orthorhombic AgAl<sub>5</sub> (Pmmm) was studied in DFT (PBEsol), where its mean atomic volume equals 16.3 Å³/atom.
tetragonal PdCuAl<sub>2</sub> (P4/mmm) was studied in HSE06 hybrid DFT, where its lowest optical phonon frequency at Γ (imaginary shown as negative) equals 74.96 cm-1.
Within SevenNet-0 (machine-learned potential), rhombohedral Cs<sub>2</sub>AuI (R-3m) is found to have a mean atomic volume of 55.7 Å³/atom.
Within DFT-LDA, tetragonal Zr<sub>3</sub>C<sub>2</sub>N (I4/mmm) is found to have an enthalpy of formation of -1.40 eV/atom.
Within PBEsol+U, cubic Zn<sub>6</sub>SnO<sub>8</sub> (Fm-3m) is found to have an elastic constant C<sub>44</sub> of 80.35 GPa, a VRH Poisson's ratio of 0.314, an isotropic aggregate V<sub>P</sub> of 5.998 km s⁻¹, a S-wave velocity of the polycrystalline material of 3.126 km s⁻¹ and a θ<sub>D</sub>^el of 473.2 K.
tetragonal HfO<sub>2</sub> (biaxial ε<sub>∥</sub> = +1.2%, (100) plane) was studied in rev-vdW-DF2, where its mean atomic volume equals 11.2 Å³/atom. Experiment gives unstrained HfO2 (P21/c) a volume of 11.53 Å³/atom (diffraction).
hexagonal Ru<sub>3</sub>Ni (P-6m2) was studied in PET-OMat-S (machine-learned potential) (remark: without LO-TO splitting), where its ω<sub>max</sub>(Γ) equals 272 cm-1.
Within CHGNet 0.3.0+D3(BJ) (machine-learned potential), tetragonal SO<sub>2</sub> (P4<sub>2</sub>/mbc) (remark: without LO-TO splitting) is found to have an ω<sub>max</sub>(Γ) of 1102 cm-1. Experimentally, SO2 (Aea2) has a highest zone-centre phonon of 1322 cm⁻¹ (infrared absorption).
Within DFT (PBEsol), orthorhombic BaAg<sub>2</sub>HfSe<sub>4</sub> (I222) is found to have a bulk modulus K of 36 GPa.
K4ZnSb2 (R-3m) (-2% biaxial strain in the (10-10) plane) was studied in r2SCAN meta-GGA, where its strain component in the direction normal to (10-10) equals 1.293 %.
tetragonal ZrNiSi<sub>2</sub> (P4/nmm) (lattice fixed to that of TiNiSi<sub>2</sub>) was studied in DFT-LDA, where its theoretical band-gap energy equals 0.00 eV.
Within HSE06 hybrid DFT, rhombohedral CaZrO<sub>3</sub> (R3c) is found to have a theoretical band-gap energy of 6.05 eV.
strontiofluorite (SrF<sub>2</sub>) was studied in AFQMC, where its E<sub>coh</sub> equals 5.371 eV/atom. When it is measured, the cohesive energy is 5.28 eV per atom (heats of formation).
Within DFT (PBEsol), YAg4In (F-43m) is found to have a lowest optical phonon frequency at Γ (imaginary shown as negative) of 32.80 cm-1.
trigonal VReP<sub>2</sub> (P-3m1) was studied in r2SCAN+SOC, where its mean atomic volume equals 13.5 Å³/atom.
Within BLYP, tetragonal ordered Cd<sub>0.25</sub>Zn<sub>0.75</sub>O (P-4m2) (remark: without LO-TO splitting) is found to have an ω<sub>max</sub>(Γ) of 488 cm-1.